DFT results

| compound | symmetry | theory | remark | result | observed |
|---|---|---|---|---|---|
| orthorhombic KNb₃O₈ | Cmcm | RPBE | - | a-axis length 3.832 Å; lattice parameter b 22.153 Å; unit cell dimension c 9.224 Å | a = 3.799, b = 21.16, c = 8.903 Å (diffraction, on the paper's own axes) |
| tetragonal EuIr₂Si₂ | I4/mmm | DFT (LDA) | in its own antiferromagnetic order | net spin moment 0.00 Bohr magnetons per atom | - |
| orthorhombic Cs₂O₄S | - | DFT-PBEsol | - | volume per atom 19.9 A^3/atom | volume 20.13 Å³/atom (diffraction) |
| C14 ScFe2 | P63/mmc | r²SCAN+D4 | - | enthalpy of formation -0.15 eV/atom | - |
| orthorhombic Ag₂O₂Pd | Immm | vdW-DF3-opt2 | - | enthalpy of formation -0.29 eV/atom | - |
| orthorhombic BiEuO₉W₂ | Pnma | r²SCAN+D3 | - | volume per atom 13.9 A^3/atom | volume 13.99 Å³/atom (293 K, diffraction) |
| tetragonal Br₅CsPb₂ | - | DFT-PBE | - | enthalpy of formation -1.17 eV/atom | - |
| C40 Si₂V | - | r²SCAN-L | - | local spin moment on V 0.00 Bohr magnetons | - |